Calculated properties

1. Cd₂HgMnS₄ (R3m): DFT-HSE06 (remark: not the ground state; doubtful) computed E$_g$ 1.27 eV
2. ordered Ba$_{0.25}$Sr$_{0.75}$O (Pm$\bar{3}$m): TASK computed E$_g$ 3.95 eV
3. AuIrMoV (Pmmm), constrained to the VMoIrRh lattice: HSEsol computed E$_g$ 0.00 eV
4. InGa3N4 (P-4m2): DFT-HSE06 computed E$_g$ 2.03 eV [observed: In0.25Ga0.75N (alloy, wurtzite, P63mc): band gap 2.71 eV (film, spectroscopic ellipsometry)]
5. GaAl5N3As3 (P3m1): DFT-HSE06 computed E$_g$ 0.00 eV
6. GaSF (P3m1): HISS computed E$_g$ 5.14 eV
7. Ga$_2$AlCu$_3$O$_6$ (C2/m): DFT-PBEsol computed E$_g$ 1.29 eV
8. TiCu$_2$Au$_2$S$_4$ (I$\bar{4}$2m): BLYP computed E$_g$ 0.74 eV
9. MoNbZr (I4mm): r²SCAN-L computed E$_g$ 0.00 eV
10. SnMg$_3$Se$_4$ (I$\bar{4}$2m): DFT-HSE06 computed E$_g$ 1.66 eV
11. BeZnS2 (R3m), -1.6% biaxial strain in the (0001) plane: DD-RSH-CAM computed E$_g$ 4.21 eV
12. NbTaCs$_2$O$_6$ (R3m): DD-r²SCANH computed E$_g$ 4.88 eV
13. HfPbO$_3$ (R3m): DFT-HSE06 computed E$_g$ 4.18 eV [observed: HfPbO3 (perovskite, Pbam): band gap 3.4 eV (optical measurement)]
14. ordered In$_{0.75}$Al$_{0.25}$N (Pm): GW (G₀W₀@HSE06) computed E$_g$ 1.55 eV
15. BiAgOTe (P4/nmm): HISS+SOC computed E$_g$ 0.55 eV
16. GaTi$_4$Si (I422): HISS computed E$_g$ 0.00 eV